Compound	Space group	Case	Theory	Remark	Result	measured
Fe2AlB2 MAB phase	-	C(B), 25% C-doped	PBEsol	-	near-Fermi-level density of states (DOS, window half-width ≈ 0.4 eV) 0.489 states/eV per atom; electron spin polarization in an energy window around EF -26.42 %; total spin magnetic moment of the cell 4.871 μ_B; largest local magnetic moment (spin contribution) 1.261 μ_B	-
monoclinic ZnSiPAs	Cc, No. 9	-	rev-vdW-DF2	-	theoretical max. energy gap near EF 1.114 eV; theoretical HOMO-LUMO energy gap ΔEHL 1.114 eV	-
trigonal CdCl2	P-3m1, No. 164	-	SevenNet-0+D3(BJ) (machine-learned potential)	-	G_VRH 8.45 GPa; modulus of elasticity (Hill average) 21.92 GPa; C11 49.76 GPa; C12 18.89 GPa; C13 7.41 GPa; C33 18.77 GPa	-
trigonal ordered In0.75Ga0.25N	P3m1, No. 156	Al(Ga), 1-in-4 replacement	mBJ	-	theoretical max. energy gap near EF 0.996 eV; theoretical HOMO-LUMO energy gap ΔEHL 0.996 eV	-
tetragonal ZnCr2O4	I4_1/amd, No. 141	V(Cr)⁰, 28-atom supercell	HSE06	doubtful	theoretical max. energy gap near EF 1.597 eV	-
monoclinic ordered Zr0.5Ti0.5O2(001) surface	P2/c, No. 13	12.7 Å slab	HSE06	-	CBM depth below vacuum 3.2 eV	-
wurtzite HgTe(10-10) surface	P6_3mc, No. 186	8.0 Å slab	PBEsol	-	CBM depth below vacuum 4.2 eV	HgTe (F-43m): electron affinity = 5.5 eV
rhombohedral LaNdH6	R-3m, No. 166	Ba(Nd), 1-in-4 replacement	MACE-MPA-0 (machine-learned potential)	-	substitutional energy 1.0 eV	-
rhombohedral Zr2IrAuSn2	R3m, No. 160	V(Au)⁰, 24-atom host supercell, chemical potentials taken from the elemental phases	PBEsol	-	defect formation enthalpy ΔHf 2.7 eV	-
orthorhombic NbMoAs2(100) surface	Imm2, No. 44	8.3 Å slab	LDA	-	work function 4.6 eV	-
FeNiB2	-	film with its surfaces parallel to the (010) planes, film thickness ~9 Å, plane indexed on the ordered lattice, Co replacing the outermost Fe atoms	HSEsol	-	theoretical electronic band gap 0.0 eV	-
GeSb2Te4	-	V(Te)⁰ (next to 6 Sb) in a sheet, 28-atom host supercell, chemical potentials taken from the elemental phases	PBEsol	-	defect formation enthalpy ΔHf 1.7 eV	-
Ga5AlAs6	P3m1	Ti substituting for Ga (site 1 of 5), 1 in 15	RPBE	-	total spin magnetic moment of the cell 0.992 μ_B; largest local magnetic moment (spin contribution) 0.834 μ_B	-
orthorhombic BaBr2	Pnma, No. 62	-	r²SCAN	-	volume per atom 35 Å³/atom	volume = 33.90 Å³/atom (diffraction)
trigonal ordered Si0.75Ge0.25	P3m1, No. 156	-	PET-OMAD-S (machine-learned potential)	-	volume per atom 21 Å³/atom	-
orthorhombic Ti2HfCN2(010) surface	Immm, No. 71	8.9 Å slab	PBEsol	-	near-Fermi-level density of states (DOS, window half-width ≈ 0.2 eV) 0.317 states/eV per atom	-
rock-salt NaF	Fm-3m	Pb substituting for Na, 1 in 16	PBEsol	-	substitutional energy 4.9 eV	-
trigonal AlBCO	P3m1, No. 156	freestanding sheet, 1-layer	rev-vdW-DF2	-	energy of cleavage 0.4 J/m^2	-
Co3PtGeSi3	R3	Ga substituting for Co, 16.7% Ga	PBE	-	near-Fermi-level density of states (DOS, window half-width ≈ 0.4 eV) 0.489 states/eV per atom	-
2H-WS2	-	freestanding sheet, 1-layer	vdW-DF2	-	CBM depth below vacuum 4.6 eV	WS2 (R3m): electron affinity = 3.62 eV (film, 1 layer, inverse photoemission with UPS)
rhombohedral SnTe	R-3m, No. 166	freestanding sheet, thickness of 3 layers	HSEsol	-	IP 4.4 eV	-
monoclinic ordered Sn1.5Ge1.5N4	Pm, No. 6	In(Sn) (site 2 of 3), 1-in-6 replacement	PBE+D3(BJ)	-	theoretical max. energy gap near EF 1.119 eV; theoretical HOMO-LUMO energy gap ΔEHL 0.000 eV	-
orthorhombic ordered In0.75Al0.25P	Pmm2, No. 25	Al(In)⁰ (site 1 of 2), 32-atom supercell	PBE	-	average outward displacement of the defect's nearest neighbors -0.152 angstrom; displacement d_max of the most displaced host atom 0.154 angstrom	-
HfTi3Si8	C2	Zn substituting for Si (next to 2 Hf, 6 Si and 4 Ti), 1 in 24	PBEsol	-	near-Fermi-level density of states (DOS, window half-width ≈ 0.4 eV) 0.263 states/eV per atom	-
PtCu2	I4/mmm	(001) surface, 4.9 Å film	LDA	-	theoretical electronic band gap 0.0 eV	-
rhombohedral BiInAsSb(11-20) surface	R3m, No. 160	4.1 Å slab	PBEsol	-	work function 4.2 eV	-
C	C2/m	neutral H interstitial, 36-atom cell	SCC-DFTB+LJ (tight binding)	-	total spin magnetic moment of the cell 1.013 μ_B; largest local magnetic moment (spin contribution) 0.878 μ_B	-
3R-MoS2	-	freestanding sheet, 1-layer	LAK	-	theoretical electronic band gap 1.8 eV	-
monoclinic Pt4Pd	C2/m, No. 12	Ni(Pt) (next to 2 Pd and 10 Pt), +0.5% biaxial strain in the (001) plane (cubic {311}), 12.5% Ni substitution	PBEsol	-	near-Fermi-level density of states (DOS, window half-width ≈ 0.4 eV) 1.485 states/eV per atom; electron spin polarization in an energy window around EF -13.89 %; total spin magnetic moment of the cell 1.83 μ_B; largest local magnetic moment (spin contribution) 0.752 μ_B	-
rhombohedral Mg2CdZnO4	R-3m, No. 166	-	PBE+D3(BJ)	doubtful: it includes the strain energy of another functional's geometry	E_form -1.9 eV/atom	-
tetragonal TiCoNiAl	P4mm, No. 99	-	PBEsol	-	E_form -0.5 eV/atom	-
zinc-blende BeSe	-	-	PET-MAD-S 1.6+D3(BJ) (machine-learned potential)	-	volume per atom 17 Å³/atom	-